compound & space group & system & theory & remark & highest Γ-point phonon frequency [cm-1] & measured \\
\hline
cubic Fe₄Co₃Pd & Im-3m & - & PET-OMat-S (machine-learned potential) & without LO-TO splitting & 295 & - \\
gallium antimonide & - & - & RPBE & without LO-TO splitting & 211 & highest zone-centre phonon 225.6 cm⁻¹ (zinc blende, Raman scattering) \\
orthorhombic SbGa₂PAs₂ & Imm2 & - & PET-OMat-S (machine-learned potential) & without LO-TO splitting & 295 & - \\
orthorhombic calcium magnesium silicide & Pnma & +0.8% uniaxial strain along [001] & PET-OMat-S+D3(BJ) (machine-learned potential) & without LO-TO splitting & 304 & - \\
B2 PtAl & Pm-3m & - & r2SCAN+rVV10 & without LO-TO splitting & 229 & - \\
tetragonal SrPbF₄ & P4/mmm & on the lattice of SrCaF4 & PET-MAD-S 1.6 (machine-learned potential) & without LO-TO splitting & 383 & - \\
cristobalite-like boron phosphate & - & +1.6% biaxial strain in the (001) plane & GGA-PBEsol & without LO-TO splitting & 1104 & - \\
rhombohedral LaY₄N₅ & R-3m & -1% biaxial strain in the (0001) plane & PET-MAD-S 1.6 (machine-learned potential) & without LO-TO splitting & 558 & - \\
Zr3Ge3N8 & P-6 & - & PET-OMAD-S+D3(BJ) (machine-learned potential) & without LO-TO splitting & 867 & - \\
tetragonal YScN₂ & P4/mmm & +2% uniaxial strain along [110] & r²SCAN & without LO-TO splitting & 538 & - \\
ZrTiNb2Si4 & Pmm2 & - & PET-OMat-S (machine-learned potential) & without LO-TO splitting & 389 & - \\
WV3O8 & C2/m & - & MACE-MPA-0 (machine-learned potential) & without LO-TO splitting & 730 & - \\
trigonal GaAlSb₂ & P3m1 & - & PET-OMat-S (machine-learned potential) & without LO-TO splitting & 303 & - \\
trigonal HfWN₂ & P3m1 & - & PET-OMat-S (machine-learned potential) & without LO-TO splitting & 585 & - \\
rhombohedral HfNb₃O₈ & R-3m & - & MACE-MPA-0 (machine-learned potential) & without LO-TO splitting & 541 & - \\
trigonal SiGe & P3m1 & - & AM05 & without LO-TO splitting & 473 & Si0.5Ge0.5 (diamond-type random alloy, Fd-3m): highest zone-centre phonon 490 cm⁻¹ (film, 300 K, Raman scattering) \\
trigonal ScAlN₂ & P3m1 & +1.5% biaxial strain in the (0001) plane & GGA-PBE & without LO-TO splitting & 640 & - \\
trigonal TiNiAl & P3m1 & - & GGA-PBE & without LO-TO splitting & 303 & - \\
L12 ScIr3 & Pm-3m & - & r²SCAN & without LO-TO splitting & 261 & - \\
ScAl3N4 & Pm-3m & - & r²SCAN & without LO-TO splitting & 724 & - \\
orthorhombic AgBi₂ & Cmcm & - & PET-OMat-S (machine-learned potential) & without LO-TO splitting & 97 & - \\
rhombohedral PbSiPSb & R3m & - & rev-vdW-DF2 & without LO-TO splitting & 496 & - \\
CaCdO2 & P4/mmm & - & GGA-PBE & without LO-TO splitting & 376 & - \\
PbFCl-type calcium hydride bromide & - & - & PBE+D3(BJ) & without LO-TO splitting & 1022 & - \\